Computed values

According to LDA, Y4Pt3Pd [P4/mmm] has a D(E) averaged from about 0.2 eV below to about 0.2 eV above EF of 0.593 states/eV per atom.

According to r2SCAN+D3(BJ), orthorhombic AuC₄N₃ [Ima2] has a ΔEf of 0.52 eV atom⁻¹.

According to GGA-PBEsol, monoclinic C₃Lu₂N₆ [C2/m] has a mean atomic volume of 11.8 A^3/atom. In the lab, C3Lu2N6 (R32) shows a volume of 15.16 Å³/atom (293 K, diffraction).

At the LDA (VWN)+SOC level, hexagonal B₄MoY [P6/mmm] shows a D(E) averaged from about 0.2 eV below to about 0.2 eV above EF of 0.301 states/eV per atom.

At the r²SCAN level, tetragonal Cd₃InPt₄ [I4/mmm] shows a ΔEf of -0.44 eV atom⁻¹.

According to r²SCAN, PdAu [P-3m1] (remark: doubtful) has an electrical resistivity at 300 K of 9.1 μΩ·cm. Experimentally, PdAu (alloy, Fm-3m) has a resistivity of 23.53 μΩ cm (293 K, recommended value from a critical evaluation of measurements).

At the GW (G0W0 from HSE06) level, rhombohedral AgCl₄Li₃ [R3m] (+2% (0001) biaxial strain) shows a calculated minimum vertical band gap of 5.537 eV.

At the GGA-PBEsol level, Mo2IrNi [P4/mmm] shows a lowest ω_opt(Γ) (< 0 if imaginary) of 146.9 1/cm, a phonon-induced electrical resistivity parallel to the basal plane at 300 K of 11.60 μΩ·cm, a c-axis ρe-ph at 300 K of 17.74 μΩ·cm, an electron-phonon coupling constant λ of 0.443 and a conduction-electron mean free path at 300 K of 8.279 nm.

According to GGA-PBEsol, rhombohedral At₂CsKSe₆ [R3] has a ΔEf of -0.35 eV atom⁻¹.

At the HSE level, rhombohedral AlB₄N₅ [R3m] (10 GPa) shows a calculated minimum vertical band gap of 5.472 eV.

At the HSE level, SnSi7 [P-4m2] (+1% biaxial strain in the (001) plane, other dimensions held) shows a calculated energy band gap of 0.87 eV.

At the HISS level, cubic GaNiRhSc [F4̄3m] shows a mean atomic volume of 14.1 A^3/atom.